Simulation summary

orthorhombic Zn2PI (space group Pna21) was studied in DFT-HSE06, where its theoretical band gap equals 2.90 eV.
corundum (Al2O3) was studied in r2SCAN+rVV10, where its net magnetic moment equals 0.00 μB/atom.
Within r2SCAN+U, monoclinic La2W2O9 (space group P21/c) is found to have a formation energy of -3.00 eV/atom. In experiments on La2W2O9 (P-1), the formation enthalpy is -3707 kJ/mol.
Within r2SCAN+rVV10, monoclinic Ga5P3Se3 (space group Cc) is found to have a shear modulus of 39 GPa and a Young's modulus of 96 GPa.
Within DFT-r2SCAN, the (201) face of orthorhombic SrPtZn (space group Pnma) is found to have a work function of 3.00 eV.
Within DFT-r2SCAN, rhombohedral As3Se2 (space group R-3m) is found to have a resistivity at 300 K of a square wire 8 nm wide in r2SCAN, with any correction for spin-orbit coupling of 81.0 μΩ cm, a Drude lifetime of the electrons at 300 K in r2SCAN, with any correction for spin-orbit coupling of 7.5 fs, a phonon-limited resistivity at 77 K by Ziman's formula in r2SCAN, with any correction for spin-orbit coupling of 13.77 μΩ cm, a plasma energy in r2SCAN, with any correction for spin-orbit coupling of 3.09 eV, a rise of the phonon-limited resistivity with temperature at 300 K in r2SCAN, with any correction for spin-orbit coupling of 0.347 % per K and a ratio of the highest to the lowest resistivity by direction of 1.96.
Within linear response in r2SCAN, monoclinic HfZr5N6 (space group C2/m) is found to have an electron-phonon coupling λ of 0.83.
Within DFT-r2SCAN, orthorhombic Sr2Ga6O11 (space group Pnnm) (remark: without LO-TO splitting) is found to have a highest zone-center phonon frequency of 823 cm-1.
Within Boltzmann equation in r2SCAN, with Ba's mass set to 87.6, triclinic Ba2La2MgZr3O12 (space group P1) (temperature: 300, mass of: Ba, mass: 87.6) is found to have a share of the lattice thermal conductivity that is tunnelling between modes at 300 K by the Boltzmann equation in r2SCAN, with one element's mass changed of 28.84 %, a share of the heat-carrying phonons' scattering that is by four-phonon collisions at 300 K by the Boltzmann equation in r2SCAN, with one element's mass changed of 10.1 %, a free path beyond which half of the heat is carried at 300 K by the Boltzmann equation in r2SCAN, with one element's mass changed of 29.4 nm, a lattice thermal conductivity along a at 300 K by the Boltzmann equation in r2SCAN, with one element's mass changed of 2.05 W/(m K), a lattice thermal conductivity along b at 300 K by the Boltzmann equation in r2SCAN, with one element's mass changed of 2.02 W/(m K) and a lattice thermal conductivity along c at 300 K by the Boltzmann equation in r2SCAN, with one element's mass changed of 2.25 W/(m K).
Within DFT-r2SCAN, rhombohedral Nb5Al2C3 (space group R-3m) is found to have a phonon-limited resistivity at 300 K along the best direction in r2SCAN, with any correction for spin-orbit coupling of 20.64 μΩ cm.
Within DFT-r2SCAN, the (110) face of monoclinic Zr3NbC (space group C2/m) is found to have a work function of 3.26 eV.
cubic HfZn (space group Pm-3m) was studied in DFT-r2SCAN, where its volume equals 17.6 Å³/atom.
Within derived from AMSET without the carriers' screening of phonons (r2SCAN's bands fitted to HSE06's, with spin-orbit coupling), and from the phonons' Boltzmann equation (r2SCAN+rVV10), KSb3O4Cl2 (space group Amm2) is found to have a peak figure of merit with electrons at 300 K for the calculated lattice of 0.0259.
Sc2SbTe (space group P63/mmc) was studied in DFT-r2SCAN, where its net magnetic moment equals 0.00 μB/atom.
Within r2SCAN+U+rVV10, Cs3Mo2Br9 (space group P63/mmc) is found to have a shear modulus of 8 GPa and a Young's modulus of 21 GPa.
LaY3S6 (space group P21/m) was studied in r2SCAN+rVV10, without spin-orbit coupling, over all directions, where its mean electron effective mass equals 0.74 m_e.
tetragonal BaLaO (space group P4/nmm) (compare: mixture) was studied in RPBE, where its volume in RPBE equals 40.43 Å³ per atom, its formation energy in RPBE equals -1.769 eV per atom and its largest moment on an atom in RPBE equals 0.18 μB.
Within DFT-r2SCAN, the (110) surface of PuPd8 (space group I4/mmm) is found to have a work function of 4.82 eV.
cubic BaSc2Se4 (space group Fd-3m) was studied in DFT-HSE06, where its theoretical least direct gap equals 2.68 eV.
orthorhombic Hg3Br2 (space group Fdd2) was studied in HSE06+D3, where its highest vibration at Γ, without the longitudinal shift, in HSE06 equals 205 cm⁻¹, its scattering efficiency of the strongest Raman line above 50 cm⁻¹ in HSE06 equals 7533.1 10⁻⁹ per cm and steradian, its share of the strongest Raman line in the spectrum's area, in HSE06 equals 58 %, its scattering efficiency of all the Raman lines above 50 cm⁻¹, longitudinal ones aside, in HSE06 equals 13088.3 10⁻⁹ per cm and steradian and its frequency of the strongest Raman line in HSE06 equals 97 cm⁻¹.
CaTiF6 (space group Fm-3m) was studied in DFT-r2SCAN, where its volume equals 17.4 Å³/atom. In experiments on CaTiF6 (R-3m), the volume is 16.99 Å³/atom (diffraction).
monoclinic Ba2IrAu (space group P21/m) was studied in DFT-r2SCAN, where its bulk modulus equals 38 GPa.
Within DFT-r2SCAN, the (01-12) face of rhombohedral YScAl2C2O2 (space group R-3m) is found to have an ionization energy of 3.62 eV.
Within DFT-r2SCAN, Y2AgAl3 (space group Cm) is found to have a largest atomic moment of 0.11 μB, a magnetisation of 0.05 T, a size of the spin polarisation at Fermi level of 26 % and a lead of parallel spins over the best other order of 7 meV per magnetic atom.